Computed values

Crystal & Space group & Case & expt. & Theory & Volume per atom [Å³ per atom] \\
\hline
intermetallic Cd2Zn3Al & R-3m, no. 166 & - & - & N12 & 17.7 \\
BeCuAgSnTe4 & I-4, no. 82 & - & - & GGA-PBEsol & 27.8 \\
niobium oxide NbO & Pm-3m, no. 221 & - & volume 12.44 Å³/atom (diffraction) & GGA-PBEsol & 12.3 \\
InGa5P3Sb3 & P3m1 & - & - & MS1 & 25.6 \\
tin sulfide SnS & Cmc2_1, no. 36 & - & SnS (Pnma): volume 24.54 Å³/atom (diffraction) & rev-vdW-DF2 & 24.6 \\
K6O2S & P-31m & - & - & HSE & 30.8 \\
strontium vanadium oxide Sr2V2O7 & C2/m, no. 12 & - & Sr2V2O7 (P41): volume 14.50 Å³/atom (diffraction) & r²SCAN & 16.4 \\
tantalum iridium germanide TaIrGe & P-6m2, no. 187 & - & - & HISS+SOC & 15.0 \\
L12 Pt3In & - & +1.6% biaxial strain parallel to (111) & unstrained Pt3In (Pm-3m): volume 15.86 Å³/atom (diffraction) & HSE & 16.3 \\
Pt3Au & P4/mmm & - & - & GGA-PBEsol & 15.5 \\
Rb2La2SSe3 & P3m1 & - & - & HSE & 33.3 \\
magnesium phosphide MgP4 & P2_1/c, no. 14 & pressure: 10 GPa & MgP4 (P21/c) at ambient pressure: volume 19.46 Å³/atom (diffraction) & PET-MAD-S 1.6 (machine-learned potential) & 17.6 \\
intermetallic Mg5Ti3 & I4/mmm, no. 139 & - & - & rev-vdW-DF2 & 19.5 \\
intermetallic Nb6Mn4CoPd & I4/mmm, no. 139 & - & - & GGA-PBEsol & 14.3 \\
lanthanum platinum germanide LaPtGe3 & I4mm, no. 107 & [001] axis strained uniaxially by -1.5% & - & MACE-MPA-0 (machine-learned potential) & 20.6 \\
zinc titanium nitride ZnTiN2 & P3m1, no. 156 & - & - & GGA-PBEsol & 10.4 \\
alpha-BaHfP2O8 & - & - & - & GGA-PBEsol & 14.8 \\
magnesium rhodium silicide MgRh2Si & P4/mmm, no. 123 & - & - & GGA-PBEsol & 13.6 \\
SrAl5 & F-43m & - & - & GGA-PBEsol & 20.6 \\
intermetallic SrCaAu2Zn & Imm2, no. 44 & - & - & PET-MAD-S 1.6 (machine-learned potential) & 24.5 \\
La2YO3 & P-3m1 & - & - & HSE & 15.8 \\
Au2HPS4 & P1 & +1% biaxial strain in the (001) plane & - & PET-OMat-S+D3(BJ) (machine-learned potential) & 20.5 \\
InAl2PAs2 & Immm, no. 71 & - & - & HISS+SOC & 18.6 \\
NbWMo2 & F-43m & - & - & LAK & 16.9 \\
Li2GeSeTe & P2_1/m, no. 11 & - & - & r²SCAN & 23.7 \\
ordered Sn2Se1.5S1.5 & P2/m, no. 10 & - & - & vdW-DF-cx & 24.0 \\
Cr2Mn3Al & P4/mmm & - & - & revTPSS & 11.1 \\
intermetallic V2Cu3Zn & P4/mmm, no. 123 & - & - & r²SCAN & 12.4 \\
intermetallic Fe2Pt & Cmmm, no. 65 & - & - & r²SCAN & 13.4 \\
ordered W0.5Mo1.5Nb & Cmmm, no. 65 & - & - & mBEEF & 16.0 \\
calcium silver sulfide CaAg2S2 & P-3m1, no. 164 & - & - & GGA-PBEsol & 19.8 \\
InB3N4 & Cm & -1% biaxial strain in the (001) plane & - & GGA-PBEsol & 8.5 \\